Simulation summary

According to PBEsol+D3(BJ), orthorhombic Au-Zn compound AuZn (Pmma) (remark: doubtful) has an atomic volume of 15 Å^3/atom. When AuZn (Pm-3m) is measured, the volume is 16.23 Å³/atom (diffraction).